First-principles data

Measurements on ZrI2 (P21/m) find a volume of 31.61 Å³/atom (diffraction). Calculations on ZrI2 (space group C2/m, #12) with r2SCAN+D3 yield a volume per atom of 33.3 A^3/atom.
Calculations on Nb2O3I4 (space group C2) with r2SCAN+rVV10 yield a volume per atom of 27.1 A^3/atom.
Calculations on KCo2ScS4 (space group P-3m1, #164) with r2SCAN+rVV10 yield a volume per atom of 20.4 A^3/atom.
Calculations on ordered Cs0.5K0.5CaBi (space group Pmn2_1, #31) with r2SCAN+rVV10 yield a volume per atom of 39.4 A^3/atom.
With r2SCAN, we obtain for CsAu2F7 (space group Cmce, #64) a volume per atom of 17.7 A^3/atom.
Calculations on V4Os2BeSi (space group Pm) with r2SCAN yield a volume per atom of 12.5 A^3/atom.
Experiment gives BiPO4 (P21/m) a volume of 13.44 Å³/atom (diffraction). With r2SCAN, we obtain for BiPO4 (space group I4_1/a, #88) a volume per atom of 11.8 A^3/atom.
Experiment gives Rb2PdCl6 (Fm-3m) a volume of 27.69 Å³/atom (diffraction). Calculations on vacancy-ordered double perovskite Rb2PdCl6 (space group Fm-3m) with HSEsol yield a volume per atom of 26.8 A^3/atom.
Calculations on MnFeSb (space group P63mc) with r2SCAN yield a volume per atom of 16.5 A^3/atom.
As measured, Ge (Fd-3m) has a volume of 22.63 Å³/atom (298 K, diffraction). With HSE06, we obtain for β-tin Ge (space group I41/amd) a volume per atom of 18.6 A^3/atom.
Calculations on Lu2Cr2O7 (space group C2/m, #12) with r2SCAN+U yield a volume per atom of 13.6 A^3/atom.
With r2SCAN, we obtain for La2Mn3O9 (space group Cmmm, #65) a volume per atom of 11.5 A^3/atom.
Calculations on SnSbAs2 (space group R-3m, #166) with r2SCAN yield a volume per atom of 24.2 A^3/atom.
With r2SCAN, we obtain for vacancy-ordered double perovskite Cs2PtBr6 a volume per atom of 35.0 A^3/atom.
With PBE, we obtain for CsB3S5 (space group P-42_1m, #113) a volume per atom of 23.6 A^3/atom.
Experimentally, MgGeO3 (R-3) has a volume of 9.67 Å³/atom (diffraction). Calculations on MgGeO3 ilmenite with PBE0 yield a volume per atom of 9.7 A^3/atom.
With r2SCAN, we obtain for RbNaIn2Te4 (space group P4/mcc) a volume per atom of 34.4 A^3/atom.
With r2SCAN, we obtain for Tl2GeF6 (space group Fm-3m, #225) a volume per atom of 17.2 A^3/atom.
With r2SCAN, we obtain for NdHO (space group Pnma) a volume per atom of 12.3 A^3/atom.
Calculations on La3AgCd3Sn2 (space group P-62m, #189) with r2SCAN yield a volume per atom of 27.1 A^3/atom.
With r2SCAN+U, we obtain for K2V3SbO10 (space group Pna2_1, #33) a volume per atom of 15.2 A^3/atom.
With r2SCAN, we obtain for EuNiGaAl3 (space group Cmcm, #63) a volume per atom of 17.6 A^3/atom.
Measurements on K2ReBr6 (Fm-3m) find a volume of 31.65 Å³/atom (diffraction). Calculations on antifluorite K2ReBr6 (space group Fm-3m) with r2SCAN yield a volume per atom of 31.7 A^3/atom.
With r2SCAN+rVV10, we obtain for PtAl2Cl2 (space group P-3m1, #164) a volume per atom of 25.1 A^3/atom.